First-principles data

[r²SCAN] CdSb (P21/c): average volume per atom = 31.3 Å^3/atom; vs expt.: CdSb (Pbca): volume = 28.46 Å³/atom (diffraction)
[HSE] cubic perovskite CsHgF3: theoretical minimum direct energy gap = 4.74 eV, mass per unit volume = 6.61 g/cm³, ΔE vs. competing phases = -22 meV per atom
[HSE] NaLu2HF6 (P3): theoretical minimum direct energy gap = 6.09 eV, mass per unit volume = 6.69 g/cm³, ΔE vs. competing phases = 27 meV per atom
[r²SCAN+U+rVV10] hetaerolite (ZnMn2O4): average volume per atom = 10.7 Å^3/atom; vs expt.: volume = 10.80 Å³/atom (diffraction)
[GGA-PBE] Rb2AuTaSe4 (Fddd): E_form = -0.91 eV atom⁻¹
[r²SCAN] V5Mn2Sn (I4/mmm): average volume per atom = 15.0 Å^3/atom
[r²SCAN] antiperovskite Mn3AgN (Pm-3m): mass per unit volume = 7.31 g/cm³, ΔE vs. competing phases = -15 meV per atom, cohesive energy (E_coh) = 3.79 eV atom⁻¹, Fermi-level density of states = 0.25 per eV per atom
[GGA-PBE] YbCN3H3 (P63/m): magnetic moment = 0.00 μ_B/atom
[r²SCAN+U] Cu2Co7O9 (C2/m): E_form = -1.11 eV atom⁻¹
[r²SCAN+rVV10] K2RhO2 (Immm): average volume per atom = 16.0 Å^3/atom
[r²SCAN] AgHgBr3 (Cc): average volume per atom = 31.7 Å^3/atom
[r²SCAN] MoBe4Si (F-43m): magnetic moment = 0.00 μ_B/atom
[GGA-PBE] Li2NH (Pnma): incompressibility = 38 GPa
[vdW-DF-cx] TlTaSBr4 (C2): mass per unit volume = 6.00 g/cm³, ΔE vs. competing phases = 43 meV per atom
[r²SCAN+rVV10] Li2Ca3Zn2As4 (P-3m1): mass per unit volume = 4.17 g/cm³, ΔE vs. competing phases = 26 meV per atom, cohesive energy (E_coh) = 3.33 eV atom⁻¹
[GGA-PBE] NiZrF6 (Fm-3m): theoretical minimum direct energy gap = 1.90 eV
[r²SCAN+U] Cs2Co2O5 (P321): average volume per atom = 23.9 Å^3/atom
[GGA-PBE] LiRaLaTe3 (Cmcm): theoretical minimum direct energy gap = 1.48 eV
[GGA-PBE] FeAu2Be (P4mm): average volume per atom = 13.8 Å^3/atom
[r²SCAN] Th2OsSi3 (Imm2): incompressibility = 132 GPa
[r²SCAN] ThMn12B6 (C2/m): mass per unit volume = 7.38 g/cm³, ΔE vs. competing phases = 75 meV per atom, cohesive energy (E_coh) = 4.53 eV atom⁻¹, Fermi-level density of states = 0.56 per eV per atom
[r²SCAN+U+rVV10] TlCoCl3 (Pnma): theoretical minimum direct energy gap = 3.02 eV
[r²SCAN+U] CsBaCo2O5 (Cm): E_form = -1.61 eV atom⁻¹
[r²SCAN] Mn2FeB2 (P4/mbm): E_form = -0.34 eV atom⁻¹
[r²SCAN] Tl-2223 (Tl2Ba2Ca2Cu3O10): mass per unit volume = 6.90 g/cm³, ΔE vs. competing phases = 4 meV per atom, cohesive energy (E_coh) = 4.53 eV atom⁻¹, Fermi-level density of states = 0.10 per eV per atom; vs expt.: density = 6.96 g/cm³
[r²SCAN+rVV10] HgPdCl6 (R-3): magnetic moment = 0.00 μ_B/atom
[r²SCAN] Li4Mg2Os2O9 (C2/m): magnetic moment = 0.35 μ_B/atom
[r²SCAN+rVV10] RbNaMn2O4 (Pmmn): E_form = -2.00 eV atom⁻¹
[GGA-PBE] RbLa(CO3)2 (Pmc21): average volume per atom = 15.1 Å^3/atom
[r²SCAN+rVV10] CsSnAsSe4 (P-1): magnetic moment = 0.00 μ_B/atom
[HSE] Be5BCN3 (P-6m2): average volume per atom = 6.8 Å^3/atom
[r²SCAN] SrB8O7N4 (P1): incompressibility = 78 GPa